Computed values

[HSE06] RbLu(SO4)2 in P-3m1, No. 164: computed band gap = 7.4 eV
[DD-r2SCANH with spin-orbit coupling] potassium antimony hexafluoride in Ccce, No. 68: computed band gap = 12.3 eV
[HSE06] TeOF2 in P2_1, No. 4: computed band gap = 5.5 eV
[HSE06] CuCd(OH)4 in P2_1, No. 4: computed band gap = 3.7 eV
[r2SCAN] RhGeAs in Pmn2_1, No. 31: computed band gap = 0.0 eV
[r2SCAN+rVV10] CaPb2Sb2 (calcium lead antimonide) in R-3m, No. 166: computed band gap = 0.0 eV
[HSE06] PbSnF8 (lead tin fluoride) in I-4m2, No. 119: computed band gap = 4.1 eV
[DD-r2SCANH] larnite (calcium orthosilicate): computed band gap = 8.5 eV
[HSE06] CsBi2O5F in I4_1md, No. 109: computed band gap = 0.9 eV
[HSE06] Cs2SF6 in P4mm, No. 99: computed band gap = 4.8 eV
[PBE] ScB3C3 in R3c, no spin: computed band gap = 0.0 eV
[HSE06] LiMn2FeO4 in Pmn21: computed band gap = 2.6 eV
[PBE] Li4SbO5 in P-1: computed band gap = 0.0 eV
[PBE] gallium orthoborate in C2/c, No. 15: computed band gap = 3.8 eV
[HSE06] HgAu2S2 (mercury gold sulfide) in P2_12_12_1, No. 19: computed band gap = 1.6 eV
[r2SCAN+rVV10] lanthanum copper oxyselenide in P4/nmm, No. 129: computed band gap = 1.8 eV; vs experiment: band gap 2.8 eV (ZrCuSiAs type)
[HSE06] mercuric bromoiodide in Cmc2_1, No. 36: computed band gap = 2.9 eV; vs experiment: HgIBr (alloy, Cmc21): band gap 2.7 eV (approximate absorption edge from UV-vis diffuse reflectance)
[HSE06] K3Lu(O2)3 in P-62m, No. 189: computed band gap = 4.1 eV
[HSE06] BaSe3 in P-421m: computed band gap = 1.9 eV; vs experiment: band gap 1.6 eV (powder, optical absorption edge)
[PBE] ZrPtSb (zirconium platinum antimonide) in F-43m, No. 216: computed band gap = 0.0 eV
[r2SCAN] Bi2Ni3Mn2O12 (bismuth nickel manganese oxide) in R-3, No. 148: computed band gap = 0.7 eV
[HSE06] lead tetrafluoroberyllate in P2_1/m, No. 11: computed band gap = 6.6 eV
[HSE06] LaMgBeH7 in P41: computed band gap = 3.6 eV
[DD-r2SCANH with spin-orbit coupling] BaTiWO6 (barium titanium tungsten oxide) in P6_322, No. 182: computed band gap = 5.3 eV